{"compound": "GaScO3", "space_group": "R32, #155", "method": "DFT (PBEsol)", "remark": "doubtful", "orientationally averaged effective hole mass (harmonic average) [m_0]": 1.377}
{"compound": "Ga5InN6", "space_group": "P3m1", "system": "+1% biaxial strain in the (0001) plane", "method": "PET-MAD-S 1.6 (machine-learned potential)", "mean atomic volume [Å³/atom]": 12}
{"compound": "Mg2CdIn2SiO8", "space_group": "Cm, #8", "system": "+0.8% (001) biaxial strain", "method": "PET-OMAD-S (machine-learned potential)", "total energy per atom referenced to zero strain [meV atom⁻¹]": 0.996, "mean in-plane stress σ∥ (positive = tensile) [GPa]": 1.682}
{"compound": "costibite CoSbS", "space_group": "Pmn21", "method": "LDA (VWN)", "mean density of states in a window of roughly ±0.2 eV centred on EF [states/eV per atom]": 0.190}
{"compound": "TlIn2P3", "space_group": "P3m1, #156", "method": "DFT (PBEsol)", "softest optical mode frequency at q = 0 (negative if unstable) [cm^-1]": 37.62}
{"compound": "monoclinic ZrO2", "space_group": "P21/c", "method": "DFT (PBEsol)", "remark": "doubtful", "formation energy from the elements [eV per atom]": -3.5, "observed": "formation enthalpy = -3.802 eV per atom (at 298.15 K)"}
{"compound": "VSnS2Se2", "space_group": "P3m1", "system": "+1.5% biaxial strain in the (0001) plane", "method": "DFT-LDA", "mean density of states in a window of roughly ±0.2 eV centred on EF [states/eV per atom]": 0.334, "electron spin polarization in an energy window around EF [%]": 77.88, "maximum atom-resolved spin moment [Bohr magnetons]": 1.174}
{"compound": "Ni4AgCuSn2", "space_group": "P4/mmm", "system": "-0.5% uniaxial strain along [100]", "method": "DFT (PBE)", "calculated bandgap [eV]": 0.0}
{"compound": "HfSn2SiO8", "space_group": "Cmmm", "method": "MACE-MPA-0 (machine-learned potential)", "remark": "without LO-TO splitting", "highest optical phonon frequency at Γ [cm^-1]": 786}
{"compound": "cubic SrTiO3", "space_group": "Pm-3m", "system": "+0.8% biaxial strain in the (001) plane", "method": "DFT (PBE)", "mean atomic volume [Å³/atom]": 12, "observed": "unstrained SrTiO3 (Pm-3m): volume = 11.85 Å³/atom (diffraction)"}
{"compound": "WSSe", "system": "two-dimensional structure, at the lattice parameters of TiSSe", "method": "rSCAN", "remark": "doubtful", "ionization potential (IP) [eV]": 5.8}
{"compound": "BaCo2As2", "space_group": "I4/mmm, #139", "system": "+1.5% (001) biaxial strain", "method": "MACE-MPA-0 (machine-learned potential)", "total energy per atom referenced to zero strain [meV atom⁻¹]": 2.419, "mean in-plane stress σ∥ (positive = tensile) [GPa]": 1.176}
{"compound": "TiNb2N3", "space_group": "P-3m1, #164", "system": "at the lattice parameters of HfNb2N3", "method": "DFT (PBEsol)", "calculated bandgap [eV]": 0.0}
{"compound": "FeSi-type RuSi", "system": "+3% (001) biaxial strain", "method": "AM05", "remark": "without LO-TO splitting", "highest optical phonon frequency at Γ [cm^-1]": 444}
{"compound": "NbWS2Se2", "system": "two-dimensional structure", "method": "DFT (PBEsol)", "WF [eV]": 5.7}
{"compound": "B2 ScAl", "system": "+1.2% (001) biaxial strain", "method": "PET-OMAD-S (machine-learned potential)", "total energy per atom referenced to zero strain [meV atom⁻¹]": 1.096, "mean in-plane stress σ∥ (positive = tensile) [GPa]": 0.833}
{"compound": "Na4HgP2", "space_group": "R-3m, #166", "method": "DFT (PBEsol)", "softest optical mode frequency at q = 0 (negative if unstable) [cm^-1]": 49.14}
{"compound": "NaAs", "space_group": "P2_12_12_1, #19", "system": "at p = 4 GPa", "method": "DFT-LDA", "orientationally averaged effective hole mass (harmonic average) [m_0]": 0.580}
{"compound": "HfSnS2Se2", "space_group": "P3m1, #156", "system": "(0001) in-plane biaxial strain of +2%, no out-of-plane cell relaxation", "method": "rev-vdW-DF2", "mean nearest-neighbour distance [Å]": 2.655, "d_min(Se–first shell) [Å]": 2.684, "d_max from Se to its first coordination shell [Å]": 2.687}
{"compound": "BaHg2Si2Se7", "space_group": "Pc, #7", "system": "+2% (001) biaxial strain", "method": "DFT (PBEsol)", "mean atomic volume [Å³/atom]": 29}
{"compound": "L12 NbRu3", "method": "CHGNet 0.3.0 (machine-learned potential)", "softest optical mode frequency at q = 0 (negative if unstable) [cm^-1]": 43.81}
{"compound": "Cu2GaAlO4", "space_group": "P-3m1, #164", "method": "DFT (PBE)", "εs": 10}
{"compound": "cubic perovskite LiTaO3", "method": "DFT (PBE)", "mean atomic volume [Å³/atom]": 12, "observed": "LiTaO3 (R3c): volume = 10.56 Å³/atom (diffraction)"}
{"compound": "B2 ScRu", "space_group": "Pm-3m, #221", "system": "at p = 6 GPa", "method": "TPSS", "mean atomic volume [Å³/atom]": 16, "observed": "ScRu (Pm-3m) at ambient pressure: volume = 16.43 Å³/atom (diffraction)"}
{"compound": "Cs6OCl4", "space_group": "R-3c, #167", "system": "-1% (0001) biaxial strain", "method": "MACE-MPA-0 (machine-learned potential)", "total energy per atom referenced to zero strain [meV atom⁻¹]": 0.616, "mean in-plane stress σ∥ (positive = tensile) [GPa]": -0.243}
{"compound": "GeSc2Te4", "system": "sheet", "method": "DFT (PBEsol)", "calculated Eg (direct) [eV]": 1.139}
{"compound": "Hf2Ti2VN5", "space_group": "I4/mmm, #139", "method": "DFT-LDA", "remark": "doubtful: the cells may be in different spin or electronic states, so their differences needn't come from the stated change", "mean density of states in a window of roughly ±0.2 eV centred on EF [states/eV per atom]": 0.483}
{"compound": "YAlGa", "space_group": "Cmcm, #63", "method": "SevenNet-l3i5 (machine-learned potential)", "remark": "without LO-TO splitting", "highest optical phonon frequency at Γ [cm^-1]": 265}
{"compound": "Ba2LaNbO6", "space_group": "C2/m, #12", "system": "-2% (001) biaxial strain", "method": "PET-OMAD-S (machine-learned potential)", "mean atomic volume [Å³/atom]": 16, "observed": "unstrained Ba2LaNbO6 (C2/m): volume = 16.10 Å³/atom (diffraction)"}
{"compound": "L12 Nb3Si", "method": "r2SCAN meta-GGA", "remark": "doubtful: the k-mesh, or the interpolation on it, may be too coarse", "mean density of states in a window of roughly ±0.2 eV centred on EF [states/eV per atom]": 0.877, "Fermi velocity averaged over the Fermi surface [10⁵ m/s]": 3.101}
{"compound": "Al2NP", "space_group": "R3m", "system": "+1.5% biaxial strain in the (0001) plane", "method": "CHGNet 0.3.0 (machine-learned potential)", "remark": "doubtful: it relaxed to a cell whose proportions differ from the given one's by over 8%", "mean atomic volume [Å³/atom]": 15}
{"compound": "L12 Pd3Fe", "space_group": "Pm-3m", "method": "PW91", "magnetic moment per atom [μ_B/atom]": 1.1, "observed": "saturation moment per atom = 1 μB (Cu3Au type, approximate value)"}